First-principles data

crystal & space group & case & method & remark & result & measured \\
\hline
Hf$_{5}$CN$_{4}$ & C2/m & uniaxially strained by -1% along [010] & PBE & - & density of states within about 0.2 eV of the Fermi energy 0.277 states/eV per atom; strain-induced change in total energy 1.502 meV/atom; uniaxial normal stress (compression negative) -4.035 GPa & - \\
Rb$_{2}$FBr & P4/mbm & uniaxially strained by +0.5% along [100] & r2SCAN & - & mean atomic volume 31 A^3/atom & - \\
Ta$_{2}$Cu & P4/mmm & - & PW91 & - & lowest optical-branch frequency at the BZ center (negative for an imaginary mode) 52.77 cm⁻¹ & - \\
AgNiCu$_{2}$ & P4mm & - & MS2 & - & average Fermi velocity 5.305 10⁵ m/s & - \\
NiAgCu$_{4}$ & Cm & - & PBEsol & - & mean atomic volume 12 A^3/atom & - \\
YRu$_{3}$Si$_{2}$ & P6/mmm & under biaxial strain of +1.5% in the (10$\bar{1}$0) plane & PBEsol & doubtful & density of states within about 0.2 eV of the Fermi energy 0.839 states/eV per atom & - \\
YH$_{2}$Cl & P6/mmm & - & PBEsol & - & lowest optical-branch frequency at the BZ center (negative for an imaginary mode) -39.63 cm⁻¹ & - \\
GeBi$_{2}$Te$_{4}$ & I$\bar{4}$m2 & - & PBE & without LO-TO splitting & maximum zone-center phonon frequency (no LO-TO splitting) 97 cm⁻¹ & GeBi2Te4 (R-3m): highest zone-centre phonon 159.8 cm⁻¹ (single crystal, 4 K, Raman scattering) \\
Ag5Pd3 & I4/mmm & - & vdW-DF-C09 & - & calculated E$_{gap}$ 0.0 eV & - \\
Co2NiCu2 & Imm2 & +1% biaxial strain in the (010) plane & EAM (force field) & - & strain-induced change in total energy 1.143 meV/atom; average in-plane normal stress (+ tensile, − compressive) 1.566 GPa & - \\
InGaAl2As2Sb2 & Pm & -1.2% biaxial strain in the (001) plane & PBE & - & mean atomic volume 28 A^3/atom & - \\
corundum-type In$_{2}$O$_{3}$ & R$\bar{3}$c & under biaxial strain of +2% in the (0001) plane & HSE06@PBE & - & calculated E$_{gap}$ 2.5 eV & unstrained In2O3 (corundum type, R-3c): band gap 3.0 eV (approximate) \\
YTi$_{4}$Cu$_{3}$O$_{12}$ & Im$\bar{3}$ & - & HSE06 & - & calculated E$_{gap}$ 0.0 eV & - \\
ordered In$_{0.5}$Ga$_{0.5}$As & P3m1 & - & PET-MAD-S 1.6 (machine-learned potential) & - & lowest optical-branch frequency at the BZ center (negative for an imaginary mode) 54.41 cm⁻¹ & - \\
Ti$_{2}$PtNiSi$_{2}$ & P2$_{1}$/m & sheared by +2.25% between the [100] and [010] axes & AM05 & doubtful: the average over energy may be far from the value at the Fermi level itself, and can even change the other way & density of states within about 0.4 eV of the Fermi energy 0.510 states/eV per atom & - \\
TiNbS$_{4}$ & I4$_{1}$/a & - & PET-OMat-S (machine-learned potential) & - & lowest optical-branch frequency at the BZ center (negative for an imaginary mode) -41.09 cm⁻¹ & - \\
ordered Ta$_{0.5}$Nb$_{0.5}$N & Pmm2 & - & PBE & - & cell parameter a 2.891 angstrom; unit cell dimension b 2.957 angstrom; cell parameter along the c axis 5.120 angstrom; crystal density 11.45 g/cc; average distance from each atom to its closest neighbor 2.228 angstrom; shortest Nb–neighbor distance in the first coordination shell 2.242 angstrom & - \\
ZrTiNb$_{2}$N$_{4}$ & C2/m & uniaxial ε_[100] = +2%, ε$_{⊥}$ = 0 & MACE-MPA-0 (machine-learned potential) & - & strain-induced change in total energy 5.182 meV/atom; uniaxial normal stress (compression negative) 7.537 GPa & - \\
CrTiN$_{2}$ & P4/mmm & uniaxially strained by +3.6% along [001] & MACE-MPA-0 (machine-learned potential) & - & strain-induced change in total energy 11.12 meV/atom; uniaxial normal stress (compression negative) 10.38 GPa & - \\
Sn5Se2Te3 & R-3m & -1.2% uniaxial strain along [0001] & PBEsol & - & strain-induced change in total energy 0.591 meV/atom; uniaxial normal stress (compression negative) -0.534 GPa & - \\
Cr6Fe6B & Fd-3m & - & PBE & - & cell parameter a 10.44 angstrom & - \\
ordered CdSe$_{0.5}$S$_{0.5}$ & Pmn2$_{1}$ & under biaxial strain of +1% in the (001) plane & PBE & - & strain-induced change in total energy 0.613 meV/atom; average in-plane normal stress (+ tensile, − compressive) 0.432 GPa & - \\
Sr$_{2}$ZrSnO$_{6}$ & P4/mmm & - & SevenNet-l3i5 (machine-learned potential) & - & polycrystalline shear modulus in the Voigt-Reuss-Hill approximation 86.01 GPa; VRH-averaged elastic modulus E 216.7 GPa; single-crystal elastic constant C11 262.3 GPa; single-crystal elastic constant C12 117.2 GPa; single-crystal elastic constant C13 75.58 GPa; single-crystal elastic constant C33 291.6 GPa & - \\
Fe2SSe & P4mm & - & rVV10 & doubtful & cell parameter a 3.662 angstrom; cell parameter along the c axis 5.229 angstrom; crystal density 5.275 g/cc; average distance from each atom to its closest neighbor 2.212 angstrom & - \\